Calculated properties

1. ordered Cd0.6Hg0.4S (R3m), -2% uniaxial strain parallel to [0001]: r²SCAN+D3(BJ) volume per atom 25.1 Å³ per atom
2. LiSrCuCl6 (P312): r2SCAN average electron effective mass 2.69 m0
3. V2Au (C2/m), -0.8% uniaxial strain along [001]: HSE06 volume per atom 14.5 Å³ per atom
4. AuCu2In (I-4m2): HSE06 enthalpy of formation -0.13 eV per atom
5. ordered CaS0.2Te0.8 (I-4m2): PBEsol average electron effective mass 0.35 m0
6. V2Ag5Au3 (Amm2): r2SCAN enthalpy of formation 0.06 eV per atom
7. Ta2MoN3 (R32), +2% uniaxial strain parallel to [0001]: vdW-DF3-opt1 calculated band gap 0.00 eV
8. RbBaSb (P4/nmm): r2SCAN volume per atom 51.5 Å³ per atom
9. BaPb3S4 (Cmmm), +0.8% uniaxial strain parallel to [010]: r2SCAN (remark: doubtful) average high-frequency dielectric constant 9.813, long-wavelength index of refraction (isotropic average) 3.133
10. Ag4SiGeS6 (Cm): SevenNet-l3i5 (machine-learned potential) Γ-point frequency of the computational cell's topmost phonon branch 526.1 1/cm
11. AgGa4AlSe8 (P-42m): TM enthalpy of formation -0.55 eV per atom
12. CaCsSCl (R3m): r²SCAN+rVV10 enthalpy of formation -2.27 eV per atom
13. SrSe2 (I4/mmm): r2SCAN volume per atom 30.0 Å³ per atom
14. Ba3SnS4 (Pmm2), at 2 GPa: AM05 calculated band gap 0.84 eV
15. NaBaLaBr6 (P3): r2SCAN static εr 10.1
16. Zn2ScSn (P4/mmm): r2SCAN enthalpy of formation -0.39 eV per atom
17. Heusler YPd2Sn: AM05 DOS within ~0.2 eV of EF 0.512 states/eV per atom, average band velocity magnitude at EF 5.109 10⁵ m/s
18. Ta7Ir (I4/mmm): PBEsol elastic stiffness c33 332.0 GPa, elastic stiffness c44 96.35 GPa, Voigt-Reuss-Hill Poisson ratio ν_VRH 0.327, polycrystalline longitudinal sound velocity 4.451 km/s, S-wave velocity of the polycrystalline material 2.259 km/s, ΘD (elastic) 293.0 K
19. Be2CuAlTe4 (I-42m), at a pressure of 4.5 GPa: PET-OMat-S (machine-learned potential) lowest optical-branch frequency at the BZ center (negative for an imaginary mode) 66.12 1/cm
20. Ba3GeSe5 (I4/mcm): PBEsol enthalpy of formation -1.50 eV per atom
21. hexagonal WC, [0001]–[11-20] shear strain: +4.5%: PBEsol (remark: without LO-TO splitting) ω_max(Γ) 667 1/cm
22. Mg3Hf2 (R-3m): HSE06 volume per atom 23.0 Å³ per atom
23. CsLiCdTe2 (I-4m2): PBEsol static εr 10.9
24. ordered Y3ZnAl0.5In1.5 (I4mm): SG4 DOS within ~0.4 eV of EF 0.598 states/eV per atom, ΔE_mix vs. P4/mmm Y3ZnAl2 and P4/mmm Y3ZnIn2 5.162 meV/atom
25. fluorite-type PtSn2, +2% equibiaxial strain in (111), other strain components zero: PBEsol (remark: without LO-TO splitting) ω_max(Γ) 134 1/cm
26. HfIn5Pt4 (C2/m): vdW-DF2 calculated band gap 0.00 eV
27. Na2YScSe2S2 (P2/m): PBEsol compression modulus 47 GPa
28. In5GaSe3S3 (P3m1), +2.25% biaxial strain in the (0001) plane: rVV10 E_strained − E_unstrained 6.704 meV/atom, avg. in-plane stress (+ = tension) 1.640 GPa
29. ordered Hf1.5Ti1.5Fe2Ni (I4/mmm): HSE06 DOS within ~0.4 eV of EF 0.473 states/eV per atom, Γ-point frequency of the computational cell's topmost phonon branch 276.4 1/cm
30. SiC (I2_12_12_1), biaxially strained by -0.5% in the (001) plane: r2SCAN (remark: without LO-TO splitting) ω_max(Γ) 844 1/cm; vs measured: unstrained SiC (3-layer polytype, F-43m): highest zone-centre phonon = 795 cm⁻¹ (Raman)
31. ordered Sc0.5In0.25Al0.25N (C2/m): rVV10 direction-averaged hole mass mh (harmonic mean) 0.654 m0
32. RbCdBiF6 (P312): r²SCAN0 calculated direct band gap 7.183 eV